## In4Te3 in Pnnm
DFT (r2SCAN) results
calculated energy gap: 0.4 eV
experiment: band gap = 0.46 eV

## Sc3InO6 in Cmc21
DD-r2SCANH with spin-orbit coupling results
calculated energy gap: 5.1 eV

## MgB9N in R-3m
hybrid DFT (HSE06) results
calculated energy gap: 2.4 eV

## RuGa$_{2}$ in Fddd
r2SCAN+rVV10 results
calculated energy gap: 0.3 eV
experiment: optical gap = 0.85 eV (298 K)

## Zn5Te4S in Imm2
hybrid DFT (HSE06) results
calculated energy gap: 1.9 eV

## Rb$_{3}$AuGe$_{4}$ in Pmmn
hybrid DFT (HSE06) results
calculated energy gap: 1.3 eV

## BaSr$_{2}$(PO$_{4}$)$_{2}$ in R3m
hybrid DFT (HSE06) results
calculated energy gap: 7.3 eV

## Sr$_{2}$PtGa in R3m
optB86b-vdW results
calculated energy gap: 0.0 eV

## MgBe$_{2}$Te$_{3}$ in Cmc2$_{1}$
DD-r2SCANH with spin-orbit coupling results
calculated energy gap: 3.3 eV

## Mn3CrSe6 in R-3
DFT (r2SCAN) results
calculated energy gap: 0.0 eV

## YCu$_{2}$Ge$_{2}$ in I4/mmm
DFT (r2SCAN) results
calculated energy gap: 0.0 eV

## CdMg2O6W in P21
hybrid DFT (HSE06) results
calculated energy gap: 4.4 eV

## Ho5CuS4 in C2/m
DFT (r2SCAN) results
remark: 4f levels left out
calculated energy gap: 0.0 eV

## LaBi2O4I in P4/mmm
hybrid DFT (HSE06) results
calculated energy gap: 2.0 eV

## ScZrNi$_{2}$Sn$_{2}$ in R3m
DFT (r2SCAN) results
calculated energy gap: 0.0 eV

## Li$_{2}$SrSnO$_{4}$ in I$\bar{4}$2m
G0W0 with spin-orbit coupling results
calculated energy gap: 5.4 eV